PBEsol gives TiNbW2Co8 [P3m1] (+0.75% biaxial strain in the (11-20) plane) a net magnetization of 0.15 μB per atom.
MACE-MPA-0 (machine-learned potential) predicts that NbW3Ta2 [Cmm2] has a modulus of rigidity (Hill average) of 85.49 GPa, an isotropic Young's modulus in the Voigt–Reuss–Hill (VRH) scheme of 231.6 GPa, a VRH Poisson's ratio of 0.355, a polycrystalline longitudinal sound velocity of 4.835 km/s, a vt (polycrystal) of 2.295 km/s and a Debye temperature derived from elastic moduli of 298.0 K.
PBEsol predicts that TiCsF3 [Pm-3m] has a net magnetization of 0.40 μB per atom.
rSCAN predicts that Nb2BiKO6 [I-42m] has a computed Eg of 0.00 eV.
PBE+D3(BJ) predicts that MgTe [P63/mmc] (at 2 GPa) has a computed lowest direct band-gap energy E_dir of 0.668 eV. When MgTe (F-43m) at ambient pressure is measured, the band gap is 3.6 eV.
optB88-vdW predicts that Sn2TiTaO6 [Pmm2] (+1% biaxial strain in the (001) plane) has an average DOS within approximately ±0.2 eV of the Fermi level of 0.391 states/eV per atom, a strain energy per atom of 2.294 meV/atom and an avg. in-plane stress (+ = tension) of 2.839 GPa.
PET-OMAD-S (machine-learned potential) gives Ta2C [Fd-3m] a formation energy per atom of -0.55 eV/atom. In the lab, Ta2C (P-3m1) shows a formation enthalpy of -47.2 kcal/mol (298 K).
PET-MAD-S 1.6+D3(BJ) (machine-learned potential) gives Sb2Te3 [R-3m] a frequency of the lowest Γ-point optical mode (negative values denote imaginary frequencies) of 51.61 cm-1.